Computed values

According to r²SCAN+rVV10, Li5Sr2Al5 (space group Pmmm) has a V/N of 22.0 A^3/atom. At the r²SCAN+U level, ilmenite NaBiO3 (space group R-3) shows a V/N of 14.3 A^3/atom. In the lab, it shows a volume of 14.30 Å³/atom (diffraction). According to r2SCAN, Ca3ZnSi2 (space group Pnma) has a V/N of 24.9 A^3/atom. According to r2SCAN, ferroelectric NaNO2 has a V/N of 13.0 A^3/atom. As measured, it has a volume of 13.83 Å³/atom (diffraction). At the r2SCAN level, MgBeS2 (space group I-42d) shows a V/N of 18.1 A^3/atom. At the r2SCAN level, HoIn3 (space group Pm-3m) shows a V/N of 24.2 A^3/atom. Measurements on HoIn3 (Pm-3m) find a volume of 23.91 Å³/atom (diffraction). At the r2SCAN level, Ti3Si (space group P42/n) shows a V/N of 16.4 A^3/atom. At the HSE06 level, RbSm2CuSe4 (space group Cmcm) shows a V/N of 27.6 A^3/atom. In experiments on RbSm2CuSe4 (Cmcm), the volume is 27.01 Å³/atom (diffraction).